DFT (PBE) run on V4InC3 in P6_3/mmc, no. 194 finished: N(E) within ~0.4 eV of E_F = 0.476 states/eV per atom
DFT (PBE) run on Ga6Sb5Bi in P-4m2, no. 115 finished: wavenumber of the lowest-lying optical phonon at the Brillouin zone centre (negative if imaginary) = 32.59 cm^-1
PBE+U run on CuInW2O8 in P2 finished: atomic volume = 12 Å^3/atom; vs observed: CuInW2O8 (C2/c): volume 11.68 Å³/atom (diffraction)
r2SCAN meta-GGA run on InGa2P3 in Cm, +2.25% uniaxial strain along [100], other dimensions held finished: hole conductivity effective mass (directional harmonic mean) = 0.269 mₑ
r2SCAN meta-GGA run on Ti3NbSi2Ge2 in Pmmm, no. 47, pressure: 16 GPa finished: unit-cell parameter a = 3.537 angstrom, unit-cell parameter b = 4.280 angstrom, unit-cell edge length c = 7.435 angstrom, crystallographic density D_x = 6.462 g/cm³, mean nearest-neighbour distance = 2.555 angstrom, shortest Ti–X distance (X in the first shell) = 2.530 angstrom
LDA (VWN) run on NdSe in Fm-3m, no. 225, in the NdTe lattice finished: ⟨v_F⟩ = 0.282 10⁵ m/s, spin polarization near the Fermi level = 97.25 %, maximum site-projected spin moment = 3.609 μB; vs observed: unstrained NdSe (cubic, Fm-3m): ordered moment 1.57 μB (for Nd, 4.2 K)
PET-OMAD-S (machine-learned potential) run on VGe2Sb in R3m, no. 160, -1.6% (0001) biaxial strain finished: atomic volume = 19 Å^3/atom
DFT (PBEsol) run on YAlO3 in R-3c, no. 167 finished: ΔE_f = -3.4 eV/atom; vs observed: YAlO3 (perovskite, Pnma): formation enthalpy -1813.4 kJ/mol, or -3.7589 eV/atom (298 K)
PET-OMat-S (machine-learned potential) run on GaAl2Sb2As in Imm2, no. 44 (remark: without LO-TO splitting) finished: highest Γ-point phonon frequency = 335 cm^-1
HSE06@PBE run on Ba3SrNb2O9 in P6_3/mmc, no. 194, uniaxial strain ∥ [1-100]: +1.5% finished: computed bandgap energy = 5.3 eV
r2SCAN meta-GGA run on SiGeP2O in P2_1, no. 4 finished: electron effective mass m* = 0.43 mₑ
GW (G0W0@LDA) run on NaCl-type NaBr finished: computed bandgap energy = 6.5 eV; vs observed: band gap 7.7 eV (single crystal)
HSE06 hybrid DFT run on Ga3Al4As7 in R3m, no. 160, R3m configuration, 14% heteroatomic pairs finished: computed minimum direct band gap = 1.631 eV
r2SCAN+rVV10 run on AgP2VSe6 in C2, no. 5 finished: maximum site-projected spin moment = 1.939 μB
DFT (PBEsol) run on Hg2Sn in Fm-3m, no. 225 finished: N(E) within ~0.2 eV of E_F = 0.358 states/eV per atom, ⟨v_F⟩ = 10.57 10⁵ m/s, elastic tensor component C11 = 47.54 GPa, elastic tensor component C12 = 44.06 GPa, elastic tensor component C44 = -1.29 GPa
DFT (PBEsol) run on Cs6OBr4 in R-3c (remark: doubtful) finished: hole conductivity effective mass (directional harmonic mean) = 7.037 mₑ
optB88-vdW run on MnSe in P63/mmc (remark: not the ground state; doubtful) finished: atomic volume = 20 Å^3/atom; vs observed: MnSe (P63mc): volume 24.70 Å³/atom (diffraction)
DFT (PBE) run on SrPbZrRuO6 in Pmmm, no. 47 finished: computed bandgap energy = 0.0 eV
DFT (PBE) run on ordered Mg0.75Zn0.25S in Cmmm, no. 65, pressure: 6 GPa (remark: doubtful: it includes the strain energy of another functional's geometry) finished: ΔH relative to R-3m = 2.50 meV per atom
r2SCAN meta-GGA run on HfNb2C3 in C2/m, no. 12 finished: N(E) within ~0.4 eV of E_F = 0.303 states/eV per atom
PBE+D3(BJ) run on Re4S3Se2Te3 in P3m1, no. 156 finished: crystallographic density D_x = 9.640 g/cm³, mean nearest-neighbour distance = 2.532 angstrom, unit-cell parameter a = 3.284 angstrom, unit-cell edge length c = 25.49 angstrom, ⟨d_NN⟩ (Re site, 6-fold coordination) = 2.551 angstrom
DFT (PBE) run on Cs4TlNbBr12 in R-3m, no. 166 (remark: doubtful) finished: electron effective mass m* = 2.43 mₑ
r2SCAN meta-GGA run on Mg3MnSi2O8 in P2_1/c, no. 14 finished: computed band gap on the k-point mesh, which may exceed the true gap (0 if below 0.1 eV) = 2.85 eV
WC run on SrAl4 in I4/mmm finished: N(E) within ~0.2 eV of E_F = 0.253 states/eV per atom
DFT (PBEsol) run on MgScGaO4 in R3m, no. 160, -0.8% (0001) biaxial strain finished: electron effective mass m* = 0.41 mₑ
DFT (PBEsol) run on CdZn5S6 in P3m1, no. 156, -1.5% (0001) biaxial strain finished: lattice strain perpendicular to the (0001) planes = 0.989 %
r2SCAN+rVV10 run on TaW2MoS8 in P3m1, no. 156 finished: computed bandgap energy = 0.0 eV
DFT (PBEsol) run on WSe3 in P4/nmm, no. 129 (remark: doubtful) finished: wavenumber of the lowest-lying optical phonon at the Brillouin zone centre (negative if imaginary) = -68.59 cm^-1
r2SCAN meta-GGA run on PbSi7C8 in P3m1, at 5 GPa finished: atomic volume = 11 Å^3/atom
DFT (PBEsol) run on SrCaSn2O6 in P4/mmm, no. 123 finished: crystallographic density D_x = 5.791 g/cm³, mean nearest-neighbour distance = 2.184 angstrom, unit-cell parameter a = 4.044 angstrom, unit-cell edge length c = 8.086 angstrom, ⟨d_NN⟩ (Sn site, 6-fold coordination) = 2.022 angstrom
DFT-LDA run on ReSnS2Te2 in P-6m2, no. 187 finished: N(E) within ~0.2 eV of E_F = 0.552 states/eV per atom, maximum site-projected spin moment = 0.000 μB
r2SCAN meta-GGA run on Rb2SeBr6 in Fm-3m finished: computed bandgap energy = 2.0 eV